Simulation summary

## TlCl [Pm-3m]
BEEF-vdW results
K0: 17 GPa
observed: bulk modulus = 23.8 GPa

## γ-Ge3N4
r²SCAN+D3 results
K0: 253 GPa
observed: bulk modulus = 295 GPa (powder, high-pressure equation of state)

## kagome CsTi3Bi5
MS2 results
K0: 26 GPa

## B20 CoSi [P213]
r2SCAN results
K0: 249 GPa
observed: bulk modulus = 207 GPa

## hcp Gd
vdW-DF2 results
K0: 34 GPa
observed: bulk modulus = 38.3 GPa (measurement temperature between 1 and 300 K)

## MnB4 [P21/c]
PBE results
K0: 275 GPa
observed: bulk modulus = 254 GPa (monoclinic, Peierls-distorted, synchrotron powder X-ray diffraction in diamond anvil cell)

## siderite (FeCO3) [R-3c]
BEEF-vdW results
K0: 96 GPa
observed: bulk modulus = 117 GPa (calcite structure, powder, 300 K, high-pressure XRD)

## dioptase (CuSiO3·H2O)
vdW-DF2 results
K0: 85 GPa